Computed values

HSE06@PBE run on HgZnS2 in P3m1, (11-20) surface, 7.9 Å film finished: theoretical VBM–CBM gap = 2.5 eV
PBE0@PBE run on Al1 Ga1 P1 Sb1 in R3m, (11-20) facet, 4.1 Å thick finished: theoretical VBM–CBM gap = 3.0 eV
HSE06@PBE run on WZ indium(III) phosphide, (10-10) facet, 14.2 Å thick finished: theoretical VBM–CBM gap = 1.7 eV; vs observed: InP (P63mc): band gap = 1.42 eV (nanostructure, 300 K, photoluminescence)
PBE0 run on ilmenite-type MgGeO3 in R-3 finished: theoretical VBM–CBM gap = 6.1 eV; vs observed: MgGeO3 (Pbca): optical gap = 5.68 eV (polycrystal, 295 K, diffuse reflectance)
PBE run on monoclinic hafnium dioxide, (010) facet, 5.2 Å thick finished: theoretical VBM–CBM gap = 1.8 eV; vs observed: bulk HfO2 (monoclinic, P21/c): band gap = 5.8 eV
LDA run on InGaO2 in P3m1, sheet, 4 layers finished: theoretical VBM–CBM gap = 0.0 eV
WC run on CdGeN2 in P3m1, (11-20) surface, 4.9 Å film finished: theoretical VBM–CBM gap = 0.3 eV
PBEsol run on epsilon-Cu3Sn in Pmmn, (100) surface, 6.4 Å film finished: theoretical VBM–CBM gap = 0.0 eV; vs observed: bulk Cu3Sn (Cmcm): band gap = 0 eV (metallic, no gap)
PBEsol run on ordered Si0.5Sn0.5 in P6_3mc (remark: doubtful: the gap is so narrow that the bands may be crossed or inverted) finished: theoretical VBM–CBM gap = 0.1 eV
r2SCAN0 run on TiSiO4 (titanium orthosilicate) in P2 finished: theoretical VBM–CBM gap = 6.9 eV
PBEsol run on NiAs-type BiNi in P63/mmc, (10-10) surface, 3.6 Å film finished: theoretical VBM–CBM gap = 0.0 eV; vs observed: bulk BiNi (B8_1, P63/mmc): band gap = 0 eV (a metal, no gap)
MS2 run on Mo, (001) film, about 8 Å thick finished: theoretical VBM–CBM gap = 0.0 eV
PBE run on Al3 Co1 in P4/mmm, (110) facet, 9.7 Å thick finished: theoretical VBM–CBM gap = 0.0 eV
revPBE+D3 run on In2TeSe in R3m (remark: doubtful: the gap is so narrow that the bands may be crossed or inverted) finished: theoretical VBM–CBM gap = 0.1 eV
LDA run on Ti, (10-10) film, about 13 Å thick finished: theoretical VBM–CBM gap = 0.0 eV
PBE run on cubic magnesium silicide finished: theoretical VBM–CBM gap = 0.2 eV; vs observed: band gap = 0.78 eV (antifluorite, indirect, extrapolated to 0 K, electrical measurements)